First-principles data

Crystal	Space group	System	Theory	Remark	Result	experiment
HgSb2Te2Cl2	C2/m, no. 12	-	HSE06	-	electron band mass 0.15 mₑ	-
BaZn2MgSi2O8	P-3	-	CAM-B3LYP	-	theoretical E_gap 8.94 eV	-
CdSnAsSb	I212121	-	PBEsol	-	bulk modulus B 48 GPa	-
Sr3GaPO3	P63/mmc, no. 194	-	r2SCAN	-	electron band mass 0.24 mₑ	-
Mg4HgS2Se3	R3m, no. 160	+3.6% [11-20]/[0001] shear strain	PBEsol	-	lowest zone-center optical phonon frequency (negative if imaginary) 20.62 1/cm	-
Mo4Se5STe2	P1, no. 1	-	rVV10	-	electron band mass 0.66 mₑ	-
VIrGe	F-43m, no. 216	-	LDA	-	polycrystalline shear modulus in the Voigt-Reuss-Hill approximation 69.90 GPa; polycrystalline Young's modulus (Hill) 189.3 GPa; elastic constant C11 284.0 GPa; elastic constant C12 182.4 GPa; elastic constant C44 86.60 GPa	-
TiVGe	I4/mmm, no. 139	-	optB86b-vdW	doubtful: it includes the strain energy of another functional's geometry	E_form -0.60 eV per atom	-
Ba2SrS3	Immm, no. 71	-	r2SCAN	doubtful	electron band mass 0.44 mₑ	-
TaWMo2S8	P3m1	+1.5% biaxial strain in the (0001) plane, other dimensions held	HISS	-	theoretical E_gap 0.00 eV	-
GaAlB2P4	Amm2, no. 38	lattice fixed to that of GaAlB2As4	SevenNet-l3i5 (machine-learned potential)	-	lowest zone-center optical phonon frequency (negative if imaginary) 108.3 1/cm	-
In2Sc2AlN5	R3m	-	BEEF-vdW	-	electron band mass 0.41 mₑ	-
Ti2CuSn	P4/mmm, no. 123	-	HSE12s	-	V/N 16.6 Å3/atom	-
Si3Ge2Sn	I-4m2, no. 119	uniaxially strained by -2.4% along [001]	PBEsol	-	V/N 22.7 Å3/atom	-
hexagonal Pd2Ge	P-62m	-	HISS	-	density of states within about 0.4 eV of the Fermi energy 0.170 states/eV per atom	-
Pd4SnBi	F-43m	-	r2SCAN	-	density of states within about 0.2 eV of the Fermi energy 0.985 states/eV per atom	-
ScMo5	P4/mmm, no. 123	-	SOGGA	-	density of states within about 0.4 eV of the Fermi energy 0.779 states/eV per atom	-
BeInAlSeS3	P1	-	mBEEF	-	E_form -0.98 eV per atom	-
Cu6MgAl	Fm-3m, no. 225	lattice fixed to that of Pt6MgAl	r2SCAN	-	lowest zone-center optical phonon frequency (negative if imaginary) 58.82 1/cm	-
Y3Pt2Ga	P4/mmm, no. 123	-	PBEsol	-	density of states within about 0.2 eV of the Fermi energy 0.623 states/eV per atom; polycrystalline shear modulus in the Voigt-Reuss-Hill approximation 37.70 GPa; polycrystalline Young's modulus (Hill) 100.0 GPa; elastic constant C11 141.6 GPa; elastic constant C12 76.53 GPa; elastic constant C13 76.18 GPa	-
Ba2LaNbO6	R-3, no. 148	-	r2SCAN	-	lowest zone-center optical phonon frequency (negative if imaginary) 31.33 1/cm	-
Sr2Ca2Mg2P2BiSb	Cm, no. 8	-	HSE06	-	longitudinal sound speed in the polycrystalline material 4.372 km s⁻¹; S-wave velocity of the polycrystalline material 2.572 km s⁻¹; Debye temperature from elastic wave velocities 276.2 K	-
Bi2InTe3SeCl	Cm	-	PBEsol	-	electron band mass 0.22 mₑ	-
Ba2Sr2P2O	I4/mmm, no. 139	biaxially strained by +1% in the (001) plane	SevenNet-0+D3(BJ) (machine-learned potential)	-	energy difference ΔE with respect to the unstrained lattice 1.739 meV per atom; half-trace of the in-plane stress tensor (compression negative) 0.990 GPa	-
Rb2Ra2SO2	C2/m, no. 12	-	vdW-DF2	doubtful	m_h* (harmonic average over directions) 1.374 mₑ	-
rutile GeO2	P42/mnm, no. 136	uniaxially strained by +2.4% along [110]	rigid-ion Morse (force field)	-	V/N 9.5 Å3/atom	unstrained GeO2 (P42/mnm): volume = 9.21 Å³/atom (diffraction)
Sc3RhIn3Si2	P-62m, no. 189	-	BEEF-vdW	-	E_form -0.51 eV per atom	-
CsRb3S2	P-4m2	-	PBEsol	without LO-TO splitting	maximum zone-center phonon frequency (no LO-TO splitting) 178 1/cm	-
Ru2Rh	C2/c, no. 15	lattice fixed to that of Ru2Ni	PBEsol	doubtful	polarization-averaged intraband plasma energy 6.826 eV	-
BaRh	P63/mmc, no. 194	-	PBEsol	-	lowest zone-center optical phonon frequency (negative if imaginary) 39.21 1/cm	-
NdNi4Ag	F-43m, no. 216	-	PBEsol+U	doubtful	V/N 14.1 Å3/atom	-
Nb3WS8	R3m, no. 160	-	r2SCAN	doubtful: it includes the strain energy of another functional's geometry	E_form -1.14 eV per atom	-